Computed values

Compound & Space group & Case & measured & Theory & Remark & Result \\
\hline
SnSi7C8 & Pm & - & - & PBEsol & - & E$_{form}$ -0.08 eV per atom \\
NiCu2Al & Cmmm & +1.5% biaxial strain in the (010) plane & - & PBE & - & volume per atom 12.4 Å³ per atom \\
rhombohedral ScBiFe$_{2}$O$_{6}$ & R3, no. 146 & no spin & - & WC & doubtful: it includes the strain energy of another functional's geometry & energy relative to the ferromagnetically initialized state 351.8 meV per Fe atom \\
Ga2TeSe & P3m1 & - & - & PBE+D3(BJ) & - & hole effective mass m$_{h}$* harmonically averaged over directions 0.119 m0; Hill shear modulus 18.76 GPa; Hill-averaged Young's modulus 46.42 GPa; C$_{11}$ 80.91 GPa; C$_{12}$ 22.39 GPa \\
InAlSeTe & P3m1 & - & - & rev-vdW-DF2 & - & hole effective mass m$_{h}$* harmonically averaged over directions 0.325 m0 \\
monoclinic VCl$_{2}$ & C2/m, no. 12 & -1% biaxial strain in the (001) plane & - & PBE+D3(BJ) & - & volume per atom 20.0 Å³ per atom \\
one-dimensional long-period superstructure PdCu3 & P4/mmm & at 3 GPa & - & PBEsol & - & a-axis lattice constant 3.649 Å; unit-cell parameter c 25.31 Å; density 10.24 g/cm^3; mean NN distance 2.567 Å; shortest Cu–neighbor distance in the first coordination shell 2.564 Å; maximum distance from Cu to its first-shell neighbors 2.580 Å \\
trigonal Mg$_{3}$Zn$_{5}$S$_{7}$Se & P3m1, no. 156 & - & - & PBEsol & - & volume per atom 20.8 Å³ per atom \\
tetragonal CaPd$_{2}$Ge$_{2}$ & I4/mmm, no. 139 & - & band gap = 0 eV (a metal, no gap) & r²SCAN & - & calculated energy band gap 0.00 eV \\
orthorhombic Cd$_{7}$SnS$_{4}$Se$_{4}$ & Cmmm, no. 65 & - & - & r²SCAN & doubtful: it includes the strain energy of another functional's geometry & E$_{form}$ -0.62 eV per atom \\
orthorhombic Ti$_{2}$W$_{5}$ & Fmmm, no. 69 & +1% uniaxial strain along [100] & - & PBEsol & - & maximum distance from Ti to its first-shell neighbors 2.743 Å; mean strain normal to the load axis -0.297 % \\
G-phase Sc$_{6}$Ni$_{7}$Al$_{16}$ & - & - & - & PBE & - & net magnetic moment μ 0.00 μB per atom \\
Bi4S3Te3 & - & sheet & - & GLLB-SC & - & electron effective mass m* 0.17 m0 \\
rhombohedral Pb$_{2}$SnTiO$_{6}$ & R3m, no. 160 & - & - & PBEsol & - & hole effective mass m$_{h}$* harmonically averaged over directions 0.748 m0; total energy with respect to the P4/mmm structure -23.81 meV atom⁻¹ \\
hexagonal Al$_{2}$InGaO$_{6}$ & P$\bar{6}$m2, no. 187 & - & - & PBEsol & - & volume per atom 10.9 Å³ per atom \\
orthorhombic W$_{5}$Co & Cmmm, no. 65 & at 7.5 GPa & - & WC & - & calculated energy band gap 0.00 eV \\